{"formula": "MoMnIrGe", "sg": "F-43m, cubic", "case": "ε_[001] = +1%, uniaxial", "xc": "SevenNet-l3i5 (machine-learned potential)", "atomic volume [Å³/atom]": 14}
{"formula": "β1-K2UF6", "lab value": "volume 15.49 Å³/atom (diffraction)", "xc": "r2SCAN meta-GGA", "atomic volume [Å³/atom]": 15}
{"formula": "beta-PbO", "sg": "Pbcm, orthorhombic", "case": "+3.6% equibiaxial strain in (100)", "lab value": "unstrained PbO (Pbcm): volume 19.22 Å³/atom (diffraction)", "xc": "r²SCAN+rVV10", "atomic volume [Å³/atom]": 20}
{"formula": "C14H16Cl2N2O6", "sg": "P-1", "case": "+2.4% biaxial strain in the (100) plane", "lab value": "unstrained C14H16Cl2N2O6 (P-1): volume 9.91 Å³/atom (180 K, diffraction)", "xc": "r²SCAN+D4", "atomic volume [Å³/atom]": 10}
{"formula": "In6GaSb7", "sg": "R3", "xc": "DFT (PBEsol)", "atomic volume [Å³/atom]": 34}
{"formula": "Pt4Ni3", "sg": "R3, rhombohedral", "case": "moments aligned ferromagnetically", "xc": "HSE06 hybrid DFT", "atomic volume [Å³/atom]": 14}
{"formula": "Ni4Si", "sg": "P4/nmm, tetragonal", "xc": "DFT (PBEsol)", "atomic volume [Å³/atom]": 11}
{"formula": "Zr2Hf2S7Se", "sg": "Cm, monoclinic", "case": "at p = 4 GPa", "xc": "r2SCAN meta-GGA", "atomic volume [Å³/atom]": 22}